Calculated properties

With HSE, we obtain for V_Ge⁰ in CsGeBrI2 in P1, triclinic (30-atom simulation cell) a calculated width of the largest electronic gap close to EF of 1.165 eV and a calculated HOMO-LUMO gap of 0.000 eV.
Calculations on Pt_i⁰ in TiPt3Si6 in P3m1, trigonal (30-atom supercell, referenced to the pure elements) with PET-OMat-S (machine-learned potential) yield an E_f of -0.35 eV.
With PBEsol+DMFT, we obtain for S_N in CrWCN in P3m1, trigonal (1-in-9 replacement) a largest local d moment surviving at long times in the paramagnet of 0.377 Bohr magnetons and a largest instantaneous d-shell moment m_inst of 1.990 Bohr magnetons.
With PET-OMat-S (machine-learned potential), we obtain for Sr3AlGaAs4 in Cm, monoclinic an average volume per atom of 27.6 Å³ per atom.
With optPBE-vdW, we obtain for NiCu3Al3 in R3m, rhombohedral a D(E) averaged from about 0.2 eV below to about 0.2 eV above EF of 0.333 states/eV per atom.
With LDA, we obtain for the (110) surface of IrAsTe in P21/c (13.1 Å film) an electron work function of 4.87 eV.
Calculations on a neutral P-on-Ga antisite (site 2 of 4) in Ga4AlP3Sb2 in Cm (30-atom cell) with LDA yield a calculated width of the largest electronic gap close to EF of 0.355 eV and a calculated HOMO-LUMO gap of 0.355 eV.
With r²SCAN-L, we obtain for the (001) surface of Ti2TaNb3 in P-1 (13.8 Å film) a D(E) averaged from about 0.2 eV below to about 0.2 eV above EF of 1.542 states/eV per atom.
With MS-PBEl, we obtain for Sc_V in WVS4 in P-3m1, trigonal (1-in-6 replacement) a D(E) averaged from about 0.4 eV below to about 0.4 eV above EF of 0.171 states/eV per atom, a spin polarization around the Fermi energy of 15.22 %, a net μ_spin per cell of 4.137 Bohr magnetons and a largest local spin magnetic moment μ_spin of 1.015 Bohr magnetons.
Calculations on Sn_Ge in Cu2GeS3 in Cmc21, orthorhombic (1-in-6 replacement) with HSE yield a calculated width of the largest electronic gap close to EF of 1.516 eV and a calculated HOMO-LUMO gap of 1.516 eV. In the lab, undoped Cu2GeS3 (Cc) shows a band gap of 1.65 eV (powder, 295 K, quantum-efficiency edge).
Calculations on an isolated sheet of InSiTe3 in P-31m, trigonal (2 ML) with HSE06+D3 yield an ionization potential of 5.61 eV.
With AM05, we obtain for Sn8Si7C in P1, triclinic a D(E) averaged from about 0.4 eV below to about 0.4 eV above EF of 0.162 states/eV per atom.